Simulation summary

According to r²SCAN, Hf₂IrPtSi₂ (hafnium iridium platinum silicide) (Pmc2₁) has an a-axis lattice constant of 3.889 Å, a lattice parameter b of 7.468 Å and a unit-cell edge length c of 6.524 Å. At the WC level, WTiN₂ (tungsten titanium nitride) (P-3m1) shows a DOS within ~0.2 eV of E_F of 0.223 states/eV per atom and a mean magnitude of the group velocity on the Fermi surface of 4.128 10⁵ m/s. According to PBE+D3(BJ), BiSbTe₃ (P2₁/m) has an atomic volume of 32 Å³ per atom. At the PBE+D3 level, an isolated sheet of CdGeI₆ (P312) (1-layer slab) shows an IP of 6.1 eV. At the PBEsol level, the point defect I_Cl in a sheet of ZrNCl (zirconium nitride chloride) (sublattice concentration 1/8) (remark: doubtful) shows an IP of 6.4 eV. At the HSE06@PBE level, a sheet of MoSSe (P63mc) (2 layers) shows a calculated energy gap of 1.4 eV. Experimentally, MoSSe (P3m1) has a band gap of 1.96 eV (film, 1 layer, 13 K, scanning tunnelling spectroscopy). At the PBEsol level, the (11-20) surface plane of GeSi₃C₃Sn (P3m1) (8.4 Å thick layer) shows an average nearest-neighbor distance ⟨d_NN⟩ of 1.949 Å, an extent of the slab's atomic coordinates along the surface normal of 8.139 Å and a smallest interatomic separation of 1.760 Å. According to PBE, a sheet of 3R-MoS2 (R3m) (5 layers) has a calculated direct gap E_g,dir of 1.521 eV.